At the r²SCAN's bands fitted to HSE06's (with spin-orbit coupling) level, BiSe2 [C2/m] shows a band gap of the bands used, in HSE06 with spin-orbit coupling of 0.70 eV. According to r²SCAN, the (10-11) surface of Li7In2 [P-3m1] has a surface energy of 0.62 J/m2. At the r²SCAN level, MoIr2 [Immm, No. 71] shows a ratio of the second-greatest to the greatest of the three principal plasma energies of 0.76, a share of sunlight that a flat surface absorbs of 29 %, a transmittance of daylight through a film 10 nm thick of 11 %, a plasmonic quality −ε1/ε2 at 532 nm of 0.098, a reflectance at 532 nm of 64 % and a contrast of the reflectance between polarisations at 532 nm of 3 points. At the vdW-DF-cx level, 2H-WTe2 shows a net moment of 0.00 μB/atom. At the Boltzmann equation in r²SCAN, with Cd's mass set to 65.4 level, ordered CdSn0.5Si0.5As2 [I-4, No. 82] (temperature: 300, mass of: Cd, mass: 65.4) shows a share of the lattice thermal conductivity that is tunnelling between modes at 300 K by the Boltzmann equation in r2SCAN, with one element's mass changed of 1.21 %, a share of the heat-carrying phonons' scattering that is by four-phonon collisions at 300 K by the Boltzmann equation in r2SCAN, with one element's mass changed of 14.0 %, a free path beyond which half of the heat is carried at 300 K by the Boltzmann equation in r2SCAN, with one element's mass changed of 153.5 nm, a lattice thermal conductivity along a at 300 K by the Boltzmann equation in r2SCAN, with one element's mass changed of 8.03 W/(m K), a lattice thermal conductivity along b at 300 K by the Boltzmann equation in r2SCAN, with one element's mass changed of 8.03 W/(m K) and a lattice thermal conductivity along c at 300 K by the Boltzmann equation in r2SCAN, with one element's mass changed of 7.27 W/(m K). At the Boltzmann equation in r²SCAN, with Ag's mass set to 63.5 level, pirquitasite (Ag2ZnSnS4) [I-4, No. 82] (temperature: 300, grain: 20, mass of: Ag, mass: 63.5) shows a mean lattice thermal conductivity at 300 K by the Boltzmann equation in r2SCAN, with one element's mass changed of 1.20 W/(m K), a lattice thermal conductivity in its best direction at 300 K by the Boltzmann equation in r2SCAN, with one element's mass changed of 1.22 W/(m K), a lattice thermal conductivity in its worst direction at 300 K by the Boltzmann equation in r2SCAN, with one element's mass changed of 1.17 W/(m K), a ratio of the best direction's lattice thermal conductivity to the worst's at 300 K by the Boltzmann equation in r2SCAN, with one element's mass changed of 1.05, a mean lattice thermal conductivity with one isotope of each element at 300 K by the Boltzmann equation in r2SCAN, with one element's mass changed of 1.21 W/(m K) and a mean width of the phonons, as a share of their frequency, at 300 K by the Boltzmann equation in r2SCAN, with one element's mass changed of 4.68 %. According to r²SCAN+rVV10, ZrW4O12 [P21/c] has a net moment of 0.00 μB/atom. At the HSE06, on the structure from r²SCAN+rVV10, of the electrons alone, at long wavelengths level, CaGe2O5 [P-1, No. 2] shows a birefringence in HSE06 of 0.056 and a refractive index in HSE06 of 1.845. At the r²SCAN+rVV10 level, KMnCl3 [Pnma] shows a net moment of 0.00 μB/atom. At the r²SCAN level, MgZn2S3 [Cmc2_1, No. 36] shows a lattice thermal conductivity along a at 300 K by the Boltzmann equation in r2SCAN of 14.48 W/(m K), a lattice thermal conductivity along b at 300 K by the Boltzmann equation in r2SCAN of 15.49 W/(m K), a lattice thermal conductivity along c at 300 K by the Boltzmann equation in r2SCAN of 16.80 W/(m K), a free path beyond which half of the heat is carried at 300 K by the Boltzmann equation in r2SCAN of 289.9 nm, a mean lattice thermal conductivity with one isotope of each element at 300 K by the Boltzmann equation in r2SCAN of 16.05 W/(m K) and a share of the heat-carrying phonons' scattering that is by four-phonon collisions at 300 K by the Boltzmann equation in r2SCAN of 10.0 %. According to r²SCAN+U, monoclinic CuF2 has a largest atomic moment of 0.80 μB, a magnetisation of 0.00 T and a lead of parallel spins over the best other order of -20 meV per magnetic atom. Measurements on it find an ordered moment of 0.75 μB (for Cu, at 1.9 K, by neutron diffraction, on a powder). At the ensemble Monte Carlo (on r²SCAN's valleys corrected by HSE06) level, HgAl2S4 [I-4] shows a mean velocity of electrons over their first 50 nm at 20 kV/cm of 0.33 10⁷ cm/s and a drift velocity of electrons at 20 kV/cm of 0.356 10⁷ cm/s. At the r²SCAN level, cubic Laves phase HfNi2 shows a bulk modulus of 195 GPa. At the r²SCAN level, CaFe3O5 [Cmcm] shows a density of 5.06 g/cm³, an energy above competing phases of 21 meV/atom and a cohesive energy of 5.35 eV/atom. According to r²SCAN+rVV10, Tl3NbSe4 [I-43m, No. 217] has a net moment of 0.00 μB/atom. At the r²SCAN+DMFT at 600 K, paramagnetic level, O3-NaCrO2 [R-3m, No. 166] (double counting: following, kelvin: 600) shows a paramagnet's gap by DMFT of 3.0 eV, a paramagnet's largest lasting local moment along one axis by DMFT of 2.90 μB and a largest instantaneous local moment along one axis by DMFT of 3.04 μB.